Calculated properties

HfZr3N4 (hafnium zirconium nitride) in C2/m, under uniaxial strain of -1% in the [100] direction / r²SCAN / unit cell dimension a: 10.62 angstrom / unit cell dimension b: 3.235 angstrom / unit-cell edge length c: 5.619 angstrom / mass per unit volume: 8.882 g/cm^3 / mean nearest-neighbour (NN) spacing: 2.252 angstrom / smallest first-neighbour distance of zirconium: 2.281 angstrom
InGaSe2 (indium gallium selenide), ultrathin sheet / PBE+D3(BJ) (remark: doubtful) / IP: 6.1 eV
InB3N4 in P-43m / GGA-PBE / average volume per atom: 8 Å3/atom
ZrSeTe, sheet, -2% biaxial strain in its plane / MS2 / electronic DOS in a window of about ±0.2 eV centered on the Fermi energy: 0.271 states/eV per atom / ΔE vs. the undeformed cell: 8.262 meV atom⁻¹ / mean in-plane 2D stress (positive = tensile): -1.214 N/m
ZnIn2Se4 (zinc indium selenide) in Aem2 / r²SCAN / calculated minimum direct energy gap: 1.393 eV; vs measured: ZnIn2Se4 (alloy, I-42m): smallest direct gap 1.82 eV
CuPt-ordered InGaSb2 in R3m, +1.5% biaxial strain in the (0001) plane / r²SCAN / ΔE vs. the undeformed cell: 4.229 meV atom⁻¹ / ⟨σ_∥⟩ (tension positive): 1.392 GPa
BaPbZr2O6 (barium lead zirconium oxide) in P4/mmm / MACE-MPA-0 (machine-learned potential) / energy relative to the Amm2 phase: 21.34 meV atom⁻¹
InGaAsBi in Pmm2 / LDA / lowest optical phonon frequency at Γ (imaginary shown as negative): 32.22 cm⁻¹
Cu2NiPbS4 (copper nickel lead sulfide) in I-4, under uniaxial strain of +1.6% in the [001] direction / revTPSS / calculated electronic band gap: 0.0 eV
YIn2AlN4 (yttrium indium aluminum nitride) in I-4m2 / PET-OMAD-S (machine-learned potential) / lowest optical phonon frequency at Γ (imaginary shown as negative): -235.2 cm⁻¹
intermetallic Ni3AlBi in P-6m2 / MACE-MPA-0 (machine-learned potential) / lowest optical phonon frequency at Γ (imaginary shown as negative): 53.82 cm⁻¹
Bi2O2Se in I4/mmm, under uniaxial strain of +1.5% in the [001] direction / GW (G₀W₀@PBE) / calculated minimum direct energy gap: 1.863 eV
wurtzite GaSb in P63mc, under uniaxial strain of +2.4% in the [11-20] direction / GGA-PBEsol / ΔE vs. the undeformed cell: 3.721 meV atom⁻¹ / axial stress under uniaxial loading (tensile positive): 1.820 GPa
Mg14AlSb in P-6m2 / optB88-vdW / electronic DOS in a window of about ±0.4 eV centered on the Fermi energy: 0.402 states/eV per atom
InAlPAs in P3m1, lattice fixed to that of InGaPAs / HSEsol / calculated minimum direct energy gap: 1.284 eV
GeSb2S2Te2 in Cm / GGA-PBEsol / average volume per atom: 28 Å3/atom